Simulation summary

Crystal & Symmetry & Case & Theory & Remark & Result & measured \\
\hline
9R-BaO3Si & - & -4.5% uniaxial strain along [1-100] & PBEsol & without LO-TO splitting & highest optical phonon frequency at Γ 817 cm-1 & - \\
CdCu2SSnTe3 & Cm & at 1 GPa & HISS+SOC & - & calculated lowest direct band-gap energy E_dir 1.091 eV & - \\
Hf2IrRh & Fm-3m & - & PBEsol+DMFT & - & calculated band gap 0.00 eV & - \\
SrAl2S4 & I422 & +0.8% biaxial strain in the (110) plane & DSH & - & calculated band gap 5.88 eV & - \\
InOSn3 & Pm-3m & -2% biaxial strain in the (001) plane & LDA & doubtful & strain energy 7.859 meV/atom & - \\
BiInO3 & Cm & - & HSE06 & - & calculated lowest direct band-gap energy E_dir 4.622 eV & - \\
Cs2Pt3Te4 & Fmmm & - & PBEsol & - & conduction-band effective mass 0.61 m₀ & - \\
ordered Ta0.5Nb0.5Al3 & P4/mmm & - & PBEsol+DMFT & - & maximum long-time d-shell magnetic moment in the paramagnetic phase 0.296 Bohr magnetons; highest instantaneous on-site magnetic moment of the d electrons 1.765 Bohr magnetons; quasi-particle mass in units of the bare band mass 1.083 & - \\
AcBiRb2S4 & P2/m & - & mTASK & - & hole effective mass mh* harmonically averaged over directions 0.961 m₀ & - \\
alpha-Cr2Ti & - & +3% biaxial strain in the (001) plane & HSE06 & - & calculated band gap 0.00 eV & - \\
O6SbTeTl & P312 & -1% biaxial strain in the (0001) plane & PBEsol & - & lowest Γ-point phonon frequency excluding acoustic modes (imaginary reported as negative) 46.24 cm-1; orientationally averaged electronic relative permittivity εr,∞ 3.860; polarization-averaged long-wavelength refractive index 1.965; signed birefringence (nε − nω) -0.060 & - \\
Ga2NSc6 & Fm-3m & - & SCAN & - & density of states within about 0.2 eV of the Fermi energy 0.903 states/eV per atom & - \\
AuCuGeMnSe4 & I-4 & - & vdW-DF2 & doubtful: the cell and its end members may not have kept one structure & energy relative to the composition-weighted average of Cu2MnGeSe4 and Au2MnGeSe4 in their I-42m forms 2.092 meV/atom & - \\
AlLu2O6Y & R-3 & - & r²SCAN & - & bulk modulus K 140 GPa & - \\
Al4Hg3InZn4 & I4mm & - & PBEsol & - & Debye temperature from elastic wave velocities 161.8 K & - \\
Pb2CdSn2S5 & R-3m & - & PET-OMat-S (machine-learned potential) & without LO-TO splitting & highest optical phonon frequency at Γ 230 cm-1 & - \\
Al2B3P4Sb & R3m & - & HSE06 & - & calculated lowest direct band-gap energy E_dir 1.777 eV; hole effective mass mh* harmonically averaged over directions 0.337 m₀ & - \\
Cu2NiRh & Fm-3m & on the lattice of RhNiZn2 & HSE06 & - & calculated band gap 0.00 eV & - \\
Y2IrSi & Amm2 & -1% uniaxial strain along [001] & HISS & - & volume per atom 21.9 Å³/atom & - \\
GeLa2Ni2P & P-6m2 & - & MACE-MPA-0 (machine-learned potential) & - & bulk modulus K 85 GPa & - \\
CSi5Sn2 & P-42m & - & LDA & - & density of states within about 0.2 eV of the Fermi energy 0.332 states/eV per atom & - \\
ZrNbAl3Ga & R3m & - & r²SCAN & - & density of states within about 0.4 eV of the Fermi energy 0.381 states/eV per atom; Γ-point frequency of the computational cell's topmost phonon branch 500.2 cm-1; energy relative to the composition-weighted average of ZrNbAl4 and ZrNbGa4 in their F-43m forms -27.51 meV/atom & - \\
ZnS & P3m1 & +2% biaxial strain in the (10-10) plane & PET-MAD-S 1.6 (machine-learned potential) & - & volume per atom 20.1 Å³/atom & unstrained ZnS (16-layer polytype, P63mc): volume 19.78 Å³/atom (diffraction) \\
AlMoNi2 & P4/mmm & - & WC & - & density of states within about 0.2 eV of the Fermi energy 0.856 states/eV per atom & - \\